[HSE06 hybrid DFT] ordered AgIn0.5Ga0.5TeSe in C2: computed direct gap Eg^dir = 1.11 eV, computed band gap with SOC = 0.93 eV
[a fit to the RPA's screening (on r2SCAN's bands)] ordered CdSn0.5Si0.5P2 in I-4: inverse screening length = 1.22 Å⁻¹
[r2SCAN meta-GGA] Sr2(O2)F2 in C2/m, (001) surface: E_surf = 0.5 J m⁻²
[HSE06 hybrid DFT] Cu2ZnO4 in I41/amd: computed VBM–CBM gap = 2.3 eV
[r2SCAN meta-GGA] Lu5Te7 in C2/m, (101) surface: E_surf = 0.5 J m⁻²
[r2SCAN meta-GGA] ScNi4Au in F-43m, (111) surface: O adsorption energy (r2SCAN) = -0.88 eV, C adsorption energy (r2SCAN) = 1.98 eV, r2SCAN adsorption energy of C relative to that of O = 2.859 eV
[r2SCAN meta-GGA] Zr2Sb2H in P-4m2: formation energy from the elements = -0.6 eV atom⁻¹
[r2SCAN meta-GGA] Ti2Mn in I4/mmm: elongation of the equilibrium crystal shape = 1, flatness of the equilibrium crystal shape = 1.134, relative area of the most exposed facet family in the Wulff construction = 42 %, mean surface energy of the equilibrium morphology = 1.86 J m⁻², formation energy of a 5 nm nanoparticle = 0.160 eV atom⁻¹, equilibrium crystal shape (ECS) sphericity Ψ = 0.94
[r2SCAN meta-GGA] TlNbO4 in P2/c: density ρ = 7.80 g cm⁻³, decomposition energy ΔEd (compound minus competing phases) = -28 meV/atom, cohesive energy = 5.35 eV atom⁻¹
[r2SCAN+rVV10] CsCl-type CaPd in Pm-3m, (110) surface: E_vac − EF = 3.2 eV
[r2SCAN meta-GGA] Ho3Co4Ga4 in Immm, (121) surface: E_vac − EF = 3.9 eV
[r2SCAN, against HSE06's band edges] ordered LiTa0.5Nb0.5O3 in R3, Nb self-interstitial: depth of the donor charge transition level from the CBM = 0.74 eV, acceptor CTL w.r.t. VBM = 4.36 eV, ionisation energy of the defect's deepest level with respect to the closer band edge = 1.44 eV
[r2SCAN meta-GGA] La4PtTe3 in Cmmm: volume = 33 Å³/atom
[r2SCAN+rVV10] HfTi2O6 in C2/m: formation energy from the elements = -3.5 eV atom⁻¹
[r2SCAN meta-GGA] HfZr3N in Pmn21, H interstitial defect: binding energy (BE) of one additional H atom = 0.93 eV, volume occupied by a single inserted H atom = 1.3 Å^3, total magnetic moment of the cell with one extra H atom relative to the pristine cell = 0.00 Bohr magnetons
[r2SCAN meta-GGA] YZr2N3 in C2/m, (10-1) surface (remark: on (10−1), C next to Zr, H to N): adsorption energy ΔE_ads of CH4 dissociated into neighboring fragments, calculated with r2SCAN = 0.62 eV
[r2SCAN+rVV10] Rb2Hf3Te6 in C2/m: magnetization M = 0.0 Bohr magnetons per atom
[r2SCAN meta-GGA] MgScAlO4 in P2/m: incompressibility = 179 GPa [expt.: MgScAlO4 (rhombohedral YbFe2O4-type layered, R-3m): bulk modulus 143 GPa (300 K, high-pressure synchrotron powder XRD)]
[HSE06 hybrid DFT] In2O3 in Pnma: HSE06 Fermi surface complexity factor for electrons = 1, HSE06 electron effective mass along the lightest direction = 0.16 m_0, effective mass m* of electrons along the axis of largest mass from the HSE06 hybrid functional = 0.19 m_0, HSE06 minimum direct CB1–CB2 splitting near the CBM = 1.84 eV, assured electron complexity factor (HSE06) = 1, assured electron density-of-states effective mass (HSE06) = 0.17 m_0
[HSE06 hybrid DFT] KAg3Ga20S32 in I-42m: computed VBM–CBM gap = 2.4 eV
[r2SCAN meta-GGA] LaPtIn in P-62m: density ρ = 10.35 g cm⁻³, decomposition energy ΔEd (compound minus competing phases) = -62 meV/atom, cohesive energy = 5.11 eV atom⁻¹, N(EF) = 0.79 per eV per atom
[GGA-PBEsol] SrAg2 in Imma: density ρ = 6.85 g cm⁻³, decomposition energy ΔEd (compound minus competing phases) = -36 meV/atom, N(EF) = 0.36 per eV per atom
[r2SCAN meta-GGA] Bi16SiO19(SO3)7 in P1, (001) surface: E_surf = 0.5 J m⁻²
[GGA-PBEsol] Sr7Zr8Sb(BO3)16 in P-1: volume = 12 Å³/atom